SevenNet-0 (machine-learned potential) gives C49 TiSi2 in Cmcm (+1% biaxial strain in the (100) plane) a cell volume per atom of 14.5 Å³/atom. When unstrained TiSi2 (Fddd) is measured, the volume is 14.14 Å³/atom (diffraction).